Calculated properties

SrTiGeO5 [P21/c] / HSE06 / calculated band gap 4.59 eV
orthorhombic perovskite NdScO3 / PBE0 (remark: 4f levels left out) / calculated band gap 6.93 eV; vs observed: NdScO3 (Pnma): band gap 5.52 eV (film, ellipsometry)
Rb3Ga2As2 [R-3m] / vdW-DF-cx / calculated band gap 0.00 eV
BaLa2PdO5 [P4/mbm] / HSE06 / calculated band gap 4.27 eV
LaHfSbO6 [P312] / DD-r²SCANH with spin-orbit coupling / calculated band gap 6.44 eV
Zn3Se2S [Cc] / HSE06 / calculated band gap 2.74 eV
DyAlO3 [Pnma] / r²SCAN0 (remark: 4f levels left out) / calculated band gap 8.66 eV
K3As [P63/mmc] / HSE06+D3 / calculated band gap 0.84 eV
AgV3O8 [P21/m] / HSE06 / calculated band gap 2.07 eV
ilmenite-type NaNbO3 [R-3] / DD-RSH-CAM with spin-orbit coupling / calculated band gap 7.31 eV; vs observed: NaNbO3 (orthorhombic perovskite, Pbcm): band gap 3.45 eV
LiAg6F12 [R-3] / HSE06 / calculated band gap 0.00 eV
Ag5Cr2F12 [C2/m] / r²SCAN / calculated band gap 0.60 eV